DFT results

Formula, Space group, Case, measured, Method, Remark, Result
Al2TeSe, -, 2D form, -, LDA, -, reciprocal of the direction-averaged inverse hole effective mass 0.235 m_e
CdHgZnS3, P3m1, -2% biaxial strain parallel to (0001), -, PBE, -, lowest optical phonon frequency at Γ (imaginary shown as negative) 27.72 cm⁻¹
Cu3Au-type Pt3In, -, -, "Debye temperature 272 K (Cu3Au type, calorimetric, extrapolated to 0 K)", CHGNet 0.3.0 (machine-learned potential), -, longitudinal acoustic velocity (polycrystalline average) 3.468 km/s; transverse sound velocity vt of the polycrystalline aggregate 1.058 km/s; Debye temperature ΘD from the average sound velocity 140.7 K
MgCdZn4O6, Cm, uniaxial [010] strain of -0.8%, -, mBJ, -, reciprocal of the direction-averaged inverse hole effective mass 1.171 m_e
D019 MgCd3, P63/mmc, -, -, PET-OMat-S (machine-learned potential), without LO-TO splitting, ω_max(Γ) 184 cm⁻¹
yttrium monoaluminate, R32, -, "YAlO3 (Pnma): longitudinal speed of sound 8.127 km/s (isotropic value from measured K); YAlO3 (perovskite structure, Pnma): transverse speed of sound 4.57 km/s (polycrystal)", SevenNet-0 (machine-learned potential), -, C44 71.34 GPa; ν_VRH 0.307; longitudinal acoustic velocity (polycrystalline average) 7.536 km/s; transverse sound velocity vt of the polycrystalline aggregate 3.975 km/s; Debye temperature ΘD from the average sound velocity 582.9 K
NaEuZn2, P4/mmm, at a pressure of 2 GPa, -, PBE, -, average DOS within approximately ±0.4 eV of the Fermi level 1.077 states/eV per atom; highest spin magnetic moment among all atomic sites 6.560 μ_B
HfZr2GeO8, Cm, -, -, WC, -, calculated band gap 3.35 eV